Simulation summary

[HISS] trigonal GeTe2 (space group P-3m1), at the lattice parameters of PtTe2: average DOS within approximately ±0.2 eV of the Fermi level = 0.418 states/eV per atom, Fermi velocity averaged over the Fermi surface = 11.85 10⁵ m/s
[DFT (PBEsol)] monoclinic Cl2H2K3NaO2 (space group Pm): static dielectric constant ε0 = 8.6
[DD-RSH-CAM] orthorhombic ordered Ga0.5Al0.5N (space group Pmc21), -1% (001) biaxial strain: calculated band-gap energy = 5.07 eV
[vdW-DF-cx] orthorhombic Bi2Sr2Zn (space group Cmc21): ΔHf = -0.71 eV atom⁻¹
[DFT-LDA] ZnNbF6 (space group P312), at 15 GPa: mean atomic volume = 10.3 Å3/atom
[SevenNet-l3i5 (machine-learned potential)] tetragonal Bi2LaNi (space group P4/nmm): ΔHf = -0.58 eV atom⁻¹
[PET-OMat-S (machine-learned potential)] tetragonal Bi4CdSn2Zn (space group I-4), at p = 4.5 GPa (remark: without LO-TO splitting): highest-frequency Γ mode without LO–TO splitting = 186 1/cm
[GFN1-xTB (tight binding)] trigonal ordered Si0.5Ge0.5 (space group P3m1), +1.5% (0001) biaxial strain: strain-induced change in total energy = 5.023 meV atom⁻¹, average of the two in-plane principal stresses (tension taken as positive) = 2.255 GPa
[r2SCAN meta-GGA] monoclinic Be4CN8Si3 (space group C2), ε_[001] = -2.4%, uniaxial: longest Be bond length in the first coordination shell = 1.891 Å, mean lateral strain ε_lat = 0.492 %
[PET-OMAD-S (machine-learned potential)] monoclinic CsKLi2S4Sn2 (space group Cm): ΔHf = -0.97 eV atom⁻¹
[r2SCAN meta-GGA] orthorhombic AlBaGeIn2 (space group Imm2): room-temperature resistivity = 37.8 uOhm cm
[TPSS] trigonal S3Sr2Y (space group P-3m1), at the lattice parameters of Ca2YS3: average DOS within approximately ±0.2 eV of the Fermi level = 0.212 states/eV per atom
[DFT (PBEsol)] HgSb2S2Cl2 (space group C2/m): ΔHf = -0.47 eV atom⁻¹
[PET-OMAD-S (machine-learned potential)] B1 InN: mean atomic volume = 12.6 Å3/atom [expt.: InN (P63mc): volume 15.39 Å³/atom (diffraction)]
[SevenNet-0+D3(BJ) (machine-learned potential)] tetragonal Cl4I2Na2Te (space group I4/m): softest optical mode frequency at q = 0 (negative if unstable) = -46.97 1/cm
[HSEsol] monoclinic La3PS2 (space group C2/m): average DOS within approximately ±0.4 eV of the Fermi level = 0.354 states/eV per atom
[AK13] monoclinic AlAs3Ga2InSb (space group Cm): electron band mass = 0.09 m₀
[optB88-vdW] scheelite-type O4ScV: calculated band-gap energy = 2.38 eV [expt.: O4ScV (I41/amd): optical gap 3.49 eV (77 K, lowest band of the luminescence excitation spectrum)]
[SevenNet-0 (machine-learned potential)] rhombohedral ordered CrTe0.75Se1.25 (space group R3): mean atomic volume = 20.9 Å3/atom
[B3PW91] Cu2MgSiSe2Te2 (space group C2): calculated smallest direct gap = 2.089 eV
[HSE06 hybrid DFT] rhombohedral MoNiO3 (space group R-3), -2% (0001) biaxial strain (remark: doubtful: the run may have ended in a false, metastable or unconverged electronic or spin state): calculated band-gap energy = 0.00 eV
[DFT (PBEsol)] monoclinic BrCuGa2S3 (space group Cm) (remark: doubtful): hole effective mass mh* harmonically averaged over directions = 0.919 m₀
[r2SCAN meta-GGA] monoclinic BiInNa2Te4 (space group P2/m) (remark: without LO-TO splitting): highest-frequency Γ mode without LO–TO splitting = 156 1/cm
[r2SCAN meta-GGA] SrPb2Br5Cl (space group Cm), on the lattice of CaPb2Br5Cl: softest optical mode frequency at q = 0 (negative if unstable) = 21.60 1/cm, average high-frequency dielectric constant = 3.937, n∞ (orientational average) = 1.984
[r2SCAN+D3(BJ)] RbBeBr3 (space group Cmc21): hole effective mass mh* harmonically averaged over directions = 1.571 m₀
[BEEF-vdW] trigonal Cu2Ga2MgZn (space group P-3m1): ΔHf = -0.06 eV atom⁻¹
[DFT (PBEsol)] A15 AlV3, ε_[110] = +1.5%, uniaxial: softest optical mode frequency at q = 0 (negative if unstable) = 118.4 1/cm
[r2SCAN meta-GGA] cubic Co4PtTi (space group F-43m) (remark: doubtful): softest optical mode frequency at q = 0 (negative if unstable) = 59.35 1/cm
[MACE-MPA-0 (machine-learned potential)] AgMgAsS4 (space group I-4): ΔHf = -0.40 eV atom⁻¹
[SevenNet-0 (machine-learned potential)] rhombohedral Li2PPb2Sb (space group R3m): ΔHf = -0.22 eV atom⁻¹
[r2SCAN meta-GGA] rhombohedral As3In7P3Sb (space group R3m): ΔHf = -0.34 eV atom⁻¹
[r2SCAN meta-GGA] tetragonal FeI4Li (space group I-4) (remark: not the ground state): calculated density = 3.906 g/cc, mean NN distance = 2.596 Å, a = 6.422 Å, lattice constant c = 11.76 Å, average distance from the I site to its 2 nearest neighbors = 2.672 Å